Simulation summary

When tetragonal InNi6Ta [P4/mmm, #123] is calculated with r²SCAN, the formation energy from the elements is -0.24 eV/atom. We ran r2SCAN+U on NaMnZr2F11 [C2/m] and found that its transport spin polarization for the optimal current direction is 0.0 %, its largest altermagnetic band splitting is 0.00 eV and its average altermagnetic spin splitting is 0.000 eV. We ran r2SCAN+rVV10 on cubic CaI6MgRb2 [Fm-3m, #225] and found that its density is 3.97 g/cm³, its decomposition energy ΔE_d (compound minus competing phases) is 67 meV per atom and its E_coh is 3.00 eV/atom. When hexagonal LaNi10Sr [P6/mmm, #191] is calculated with r²SCAN, the V/N is 14.0 A^3/atom. When hexagonal Cl6CsTa [P63mc, #186] is calculated with HSEsol, the calculated min. direct gap is 4.11 eV, the calculated SOC-corrected band gap is 4.02 eV, the density is 3.16 g/cm³ and the decomposition energy ΔE_d (compound minus competing phases) is -76 meV per atom. When orthorhombic ClGaTe [Pnnm, #58] is calculated with r2SCAN+rVV10, the net spin moment is 0.00 μ_B/atom. We ran r2SCAN+rVV10 on CuCrZr2Se4 [P-3m1] and found that its density is 6.63 g/cm³, its decomposition energy ΔE_d (compound minus competing phases) is 144 meV per atom, its E_coh is 4.87 eV/atom and its density of states at the Fermi energy is 0.29 per eV per atom. When rhombohedral AgBiTe2 [R-3m, #166] is calculated with r2SCAN+rVV10, the G-modulus is 21 GPa and the Young's modulus of elasticity is 57 GPa. When hexagonal CdGaY [P63mc, #186] is calculated with r²SCAN, the density is 6.70 g/cm³, the decomposition energy ΔE_d (compound minus competing phases) is 22 meV per atom, the E_coh is 3.26 eV/atom and the density of states at the Fermi energy is 0.13 per eV per atom. When D022 Al3Hf is calculated with r²SCAN, the density is 6.33 g/cm³, the decomposition energy ΔE_d (compound minus competing phases) is 14 meV per atom, the E_coh is 4.71 eV/atom and the density of states at the Fermi energy is 0.29 per eV per atom. We ran r2SCAN with independent particles and HSE06's gap on KSc2InSe4 [P2/m] (gap: HSE06, wavelength: 589, thickness: 500) and found that its difference in optical absorption threshold between polarizations is 0.84 eV, its α(589 nm) is 1.50 per μm, its photovoltaic efficiency limit for an absorber thickness of 500 nm is 17.0 % and its independent-particle electronic dielectric constant is 7.95. When Al2BiAs [I-42d] is calculated with HSE, the calculated min. direct gap is 1.40 eV. We ran HSE on BaLu2HfO6 [P21] and found that its calculated min. direct gap is 5.96 eV and its density is 9.13 g/cm³. When MgMoO3 [Cc] is calculated with r2SCAN+U, the density is 5.11 g/cm³. We ran rev-vdW-DF2 on tetragonal IPPt2 [P-4m2, #115] and found that its net spin moment is 0.00 μ_B/atom. We ran HSE on orthorhombic OS2Sb2 [Pnma, #62] and found that its calculated energy band gap is 2.15 eV. We ran r²SCAN on WC [P63/mmc] and found that its V/N is 10.2 A^3/atom. Measurements on WC (P-6m2) find a volume of 10.32 Å³/atom (diffraction). We ran r²SCAN on Y2C6Te3 [P-3m1] and found that its density is 4.42 g/cm³, its decomposition energy ΔE_d (compound minus competing phases) is 46 meV per atom, its E_coh is 6.25 eV/atom and its density of states at the Fermi energy is 0.02 per eV per atom. When trigonal AgF6Ni3O2 [P-3m1, #164] is calculated with r²SCAN, the calculated energy band gap is 0.00 eV. We ran r2SCAN+D4 on triclinic Br4I3Si3 [P-1, #2] and found that its net spin moment is 0.00 μ_B/atom. We ran GGA-PBE on Cs2TeO3 [P-3m1] and found that its density is 4.31 g/cm³, its decomposition energy ΔE_d (compound minus competing phases) is 5 meV per atom and its E_coh is 3.67 eV/atom. We ran GGA-PBE on hexagonal HLi5S2 [P63/mmc, #194] and found that its V/N is 14.5 A^3/atom. We ran r2SCAN+rVV10 on monoclinic BrI6Na3 [C2/m, #12] (NM calculation) and found that its density is 4.12 g/cm³ and its E_coh is 2.26 eV/atom. We ran r2SCAN+rVV10 on tetragonal AuBr6Cs2Cu [I4/mmm, #139] and found that its density is 5.33 g/cm³, its decomposition energy ΔE_d (compound minus competing phases) is -10 meV per atom and its E_coh is 2.92 eV/atom. When CsGaSe3 [P21/c] is calculated with GGA-PBE, the V/N is 35.8 A^3/atom. Experimentally, it has a volume of 32.34 Å³/atom (diffraction). We ran r²SCAN on rhombohedral C2CdO6Sc [R-3, #148] and found that its formation energy from the elements is -1.87 eV/atom. We ran HSE on Sr2BN2(N3) [R-3m] and found that its calculated min. direct gap is 3.67 eV. When monoclinic Ca2O6SbY [P21/c, #14] is calculated with GGA-PBE, the density is 4.78 g/cm³ and the E_coh is 5.61 eV/atom. When Re4Pt5Pb [Cmmm] is calculated with GGA-PBE, the formation energy from the elements is -0.06 eV/atom. When orthorhombic N3NiTh2 [Immm, #71] is calculated with r²SCAN, the density is 10.98 g/cm³, the E_coh is 6.59 eV/atom and the density of states at the Fermi energy is 0.23 per eV per atom. When monoclinic Eu2Ge3Li [C2/m, #12] is calculated with r²SCAN, the maximum on-site magnetic moment is 6.81 μB, the net magnetization is 0.00 T, the absolute value of the spin polarization at E_F is 0.0 % and the E(lowest non-FM order) − E(FM) is -9 meV per magnetic atom. We ran r²SCAN on rhombohedral Br6CoTh [R3, #146] (bands: r2scan) and found that its W (frontier d-orbital bandwidth) is 1.54 eV, its t_max (frontier d bands) is 0.030 eV and its energy spread of the frontier d-orbital levels is 1.43 eV.